Experimentally, NaCrSi2O6 (C2/c) has a volume of 10.50 Å³/atom (297 K, diffraction). Calculations on NaCrSi2O6 (C2/c, no. 15) with vdW-DF-cx yield a V/N of 10.5 A^3/atom.
With SCAN, we obtain for ScSI (Pmmn) a ΔEf of -1.86 eV per atom.
Experimentally, Tl2SnS3 (C2/m) has a band gap of 1.44 eV (monoclinic). With G0W0 and the Wannier-Mott model, for the lowest exciton, which may be dark or indirect, we obtain for Tl2SnS3 (C2/m, no. 12) (structure from r2SCAN with the rVV10 vdW correction) (remark: with the binding by the Wannier–Mott model) a calculated optical (excitonic) gap of 1.82 eV.
Experimentally, Ti (P63/mmc) has a = 2.95, c = 4.683 Å (α, hcp, commercially pure). Calculations on hexagonal close-packed Ti with BLYP yield a cell length a of 2.962 Å and a c-axis lattice parameter of 4.682 Å.
In experiments on ZrW2O8 (P213), the volume is 17.44 Å³/atom (diffraction). With BEEF-vdW, we obtain for ZrW2O8 (P213, no. 198) a V/N of 18.3 A^3/atom.
In experiments on Fe3Ga (Fm-3m), the ordered moment is 2.5 μB (for Fe). Calculations on D03 Fe3Ga (Fm-3m) with LAK yield a Fe spin magnetic moment ms of 3.04 μ_B.
Experiment gives Cu3SbSe4 (I-42m) a = 5.654, c = 11.256 Å (298 K). With MS2, we obtain for Cu3SbSe4 (I-42m) a cell length a of 5.649 Å and a c-axis lattice parameter of 11.228 Å.
As measured, MgS (Fm-3m) has a volume of 17.61 Å³/atom (diffraction). Calculations on rocksalt MgS (Fm-3m, no. 225) with vdW-DF2 yield a V/N of 18.6 A^3/atom.
When Bi12SiO20 (I23) is measured, the band gap is 3.25 eV (300 K, photocurrent excitation). Calculations on sillenite-type Bi12SiO20 (geometry optimized with r2SCAN) with B3LYP yield a calculated band-gap energy of 4.04 eV.
In the lab, Cs (Im-3m) shows a volume of 111.66 Å³/atom (78 K, diffraction). Calculations on Cs (Fm-3m) with revPBE+D3 yield a V/N of 118.7 A^3/atom.
In the lab, MgCr2O4 (Cmcm) shows a bulk modulus of 185.4 GPa (with its pressure derivative fixed at 4, by x-ray diffraction under pressure). Calculations on MgCr2O4 (Cmcm) with BLYP yield a compression modulus of 172 GPa.
With PBEsol, we obtain for calcite-type FeBO3 (R-3c, no. 167) a calculated min. direct gap of 0.68 eV.
Calculations on WCl4 (C2/m, no. 12) with r2SCAN yield a V/N of 24.8 A^3/atom.
As measured, Cr2GeC (P63/mmc) has a shear modulus of 80 GPa (211 MAX phase), a Young's modulus of 208 GPa (211 MAX phase) and a Poisson's ratio of 0.29 (211 MAX phase). With revPBE+D3, we obtain for Cr2GeC MAX phase a rigidity modulus μ of the isotropic aggregate of 104 GPa, an orientation-averaged Young's modulus of 267 GPa, a polycrystalline Poisson's ratio ν of 0.286, an elastic tensor component C11 of 317 GPa, an elastic tensor component C12 of 137 GPa and an elastic tensor component C13 of 148 GPa.
With r2SCAN, we obtain for zero-dimensional perovskite Cs4PbBr6 (R-3c, no. 167) a frequency of the highest optical mode at Γ with LO–TO splitting of 126 cm-1.
With revPBE, we obtain for Yb2Ti2O7 (Fd-3m, no. 227) a ΔEf of -2.85 eV per atom.
With r2SCAN, we obtain for α-AgGaO2 (R-3m, no. 166) a rigidity modulus μ of the isotropic aggregate of 48.4 GPa, an orientation-averaged Young's modulus of 132 GPa, a polycrystalline Poisson's ratio ν of 0.362, an elastic tensor component C11 of 256 GPa, an elastic tensor component C12 of 94.2 GPa and an elastic tensor component C13 of 80.1 GPa.
With RPBE, we obtain for corundum-type Co4Nb2O9 a ΔEf of -1.44 eV per atom.
When EuPO4 (P21/c) is measured, b = 6.862 Å (diffraction, on the paper's own axes). Calculations on EuPO4 (P21/c, no. 14) with HSE06 yield a cell length a of 6.352 Å, a b of 6.897 Å, a c-axis lattice parameter of 8.031 Å and a lattice angle β of 126.01 degrees.
With PBE, we obtain for rocksalt EuTe a net magnetization of 3.50 Bohr magnetons per atom.
Experiment gives V2GeC (P63/mmc) a = 2.999, c = 12.242 Å (293 K, powder XRD). With revPBE+D3, we obtain for V2GeC MAX phase a cell length a of 2.943 Å and a c-axis lattice parameter of 12.026 Å.
When KAl3(SO4)2(OH)6 (R-3m) is measured, a = 6.982, c = 17.32 Å (alunite). With r²SCAN+D4, we obtain for alunite (KAl3(SO4)2(OH)6) a cell length a of 6.975 Å and a c-axis lattice parameter of 17.058 Å.
With r²SCAN+D4, we obtain for K2ReH9 (P-62m, no. 189) a ΔEf of -0.34 eV per atom.
In the lab, Cu2ZnSiS4 (Pmn21) shows a smallest direct gap of 3.32 eV (wurtz-stannite, 300 K). With PBE0, we obtain for Cu2ZnSiS4 (Pmn21) (on the r2SCAN structure) a calculated min. direct gap of 3.37 eV.